Simulation summary

With SevenNet-0 (machine-learned potential), we obtain for hexagonal Ag4B3C in P-6m2 a mean atomic volume of 12.6 Å^3/atom.

Calculations on orthorhombic Mg6SiSn2 in Immm with PET-OMat-S (machine-learned potential) yield a mean atomic volume of 24.6 Å^3/atom.

With PET-OMat-S (machine-learned potential), we obtain for trigonal VMoN2 in P-3m1 a mean atomic volume of 9.4 Å^3/atom.

Calculations on trigonal SnCSi in P3m1 with r²SCAN+rVV10 yield a mean atomic volume of 17.3 Å^3/atom.

Calculations on Bi2Se2IBr in Pmn21 with r2SCAN yield a mean atomic volume of 33.4 Å^3/atom.

With LDA, we obtain for monoclinic ScNi6C2Te2 in Pm a mean atomic volume of 13.8 Å^3/atom.

Calculations on rutile-type IrO2 with SevenNet-0 (machine-learned potential) yield a mean atomic volume of 11.0 Å^3/atom. In experiments on it, the volume is 10.68 Å³/atom (diffraction).

Calculations on orthorhombic V2SnMoO8 in Immm with LDA yield a mean atomic volume of 10.6 Å^3/atom.

With SevenNet-l3i5 (machine-learned potential), we obtain for tetragonal LaYAl2O6 in I-42m a mean atomic volume of 10.8 Å^3/atom.

With PBEsol, we obtain for C40 NbSi2 in P6222 a mean atomic volume of 14.4 Å^3/atom. In experiments on it, the volume is 14.60 Å³/atom (diffraction).

With PBE, we obtain for monoclinic TiVGeSi3 in C2 a mean atomic volume of 14.0 Å^3/atom.

Calculations on zincblende AlP in F-43m with PBE+D3(BJ) yield a mean atomic volume of 20.5 Å^3/atom.